rhombohedral zirconium aluminum carbide Zr$_{5}$Al$_{2}$C$_{3}$ (R-3m), (11-20)-plane biaxial strain: +0.8% by DFT (PBEsol) -> electronic density of states near the Fermi level (within about 0.2 eV) 0.310 states/eV per atom, E(ε) − E(0) 1.978 meV/atom, average in-plane normal stress (+ tensile, − compressive) 2.403 GPa
tetragonal indium gallium nitride InGa$_{2}$N$_{3}$ (I-4m2), +2% axial strain along [001] at fixed cross-section by DFT (PBEsol) (remark: without LO-TO splitting) -> ω$_{max}$(Γ) 631 1/cm
hexagonal tungsten cobalt germanide WCoGe (P-62m), FM ordering by LDA (VWN) -> electronic density of states near the Fermi level (within about 0.4 eV) 1.124 states/eV per atom, spin polarization near the Fermi level -8.26 %, largest on-site spin moment 0.439 μB
trigonal Re$_{2}$SSe$_{2}$Te (P3m1) by rSCAN -> electronic density of states near the Fermi level (within about 0.2 eV) 0.749 states/eV per atom
trigonal AsGa$_{2}$In$_{2}$N$_{3}$ (P3m1), at 2 GPa by r2SCAN+D3(BJ) -> computed E$_{gap}$ 0.0 eV
orthorhombic tungsten molybdenum silicide W$_{2}$MoSi$_{6}$ (C222) by PW91 (remark: doubtful: it includes the strain energy of another functional's geometry) -> E$_{form}$ -0.3 eV atom⁻¹
rhombohedral lanthanum lutetium aluminum oxide LaLuAl$_{2}$O$_{6}$ (R32) by DFT (PBE) -> electron effective mass 1.70 m₀
orthorhombic magnesium zinc oxide MgZnO$_{2}$ (Cmmm), input structure: orthorhombic Cmmm, polymorph 1 by rigid-ion Morse (force field) -> mean atomic volume 12 Å³/atom
rhombohedral GeO$_{3}$Sr (R32), at 15 GPa by DFT (PBE) (remark: doubtful) -> m$_{h}$* (harmonic average over directions) 2.061 m₀
monoclinic AsI$_{4}$N$_{2}$P (Cm) by PBE+D3(BJ) (remark: doubtful) -> electron effective mass 1.37 m₀
β-N$_{4}$Sn$_{3}$ by SevenNet-0+D3(BJ) (machine-learned potential) -> bulk elastic modulus 110 GPa [measured: N4Sn3 (γ, spinel, Fd-3m): bulk modulus = 149 GPa (equation of state)]
cubic cadmium magnesium gallium oxide CdMgGa$_{4}$O$_{8}$ (F-43m), (001)-plane biaxial strain: +2%, cell clamped out of plane by HSE06@PBE -> computed E$_{gap}$ 3.6 eV
Cu$_{2}$Sb$_{2}$Se$_{5}$, atomically thin sheet by vdW-DF-cx -> E$_{vac}$ − E$_{F}$ 5.0 eV
ferroelectric LiNbO$_{3}$, at 6 GPa by DFT (PBEsol) (remark: without LO-TO splitting) -> ω$_{max}$(Γ) 894 1/cm [measured: LiNbO3 (R-3) at ambient pressure: highest zone-centre phonon = 738 cm⁻¹ (powder, Raman scattering)]
wurtzite AlN (P63mc), at 5 GPa by DFT (PBEsol) -> lowest ω$_{opt}$(Γ) (< 0 if imaginary) 234.1 1/cm, mean high-frequency relative permittivity 4.537, directionally averaged long-wavelength refractive index 2.130, Δn (n$_{e}$ − n$_{o}$) 0.054 [measured: AlN (P63mc) at ambient pressure: electronic permittivity = 4.6, refractive index = 2.15 (infrared)]
monoclinic intermetallic AgIn$_{2}$ (C2/m) by DFT-LDA -> electronic density of states near the Fermi level (within about 0.2 eV) 0.362 states/eV per atom, mean Fermi speed 11.33 10⁵ m/s